Simulation summary

formula & symmetry & system & experimental value & method & mean atomic volume [A^3/atom] \\
\hline
C10H6O2 & P-1, No. 2 & - & - & HSE06+D3 & 10.2 \\
BaBi & P-6m2 & - & - & DFT-LDA & 42.6 \\
intermetallic Na6CdSn2 & C2/m, No. 12 & under 2 GPa pressure & - & DFT (PBEsol) & 25.8 \\
intermetallic CoAg4Cu3 & P3m1, No. 156 & +1.5% (10-10) biaxial strain & - & DFT (PBEsol) & 14.3 \\
SrPdO3 & P63/mmc & - & - & SCAN & 13.5 \\
intermetallic Sc3IrZn2 & P4/mmm, No. 123 & - & - & vdW-DF-cx & 17.5 \\
intermetallic Nb3V5Ag & Imm2, No. 44 & - & - & r2SCAN meta-GGA & 15.4 \\
Co4ZnGa3 & R-3m & - & - & r2SCAN meta-GGA & 11.4 \\
Ba4SnGe3O12 & P1, No. 1 & - & - & r2SCAN meta-GGA & 17.4 \\
CO2 phase III & Cmce & at 6 GPa & CO2 (Pa-3) at ambient pressure: volume 14.82 Å³/atom (150 K, diffraction) & rVV10 & 10.8 \\
magnesium cadmium sulfide (MgCd3S4) & P21/m, No. 11 & - & - & DFT (PBEsol) & 19.2 \\
lead nickel bismuth fluoride (PbNiBiF) & P4/nmm, No. 129 & uniaxially strained by -0.75% along [001] & - & DFT (PBEsol) & 20.0 \\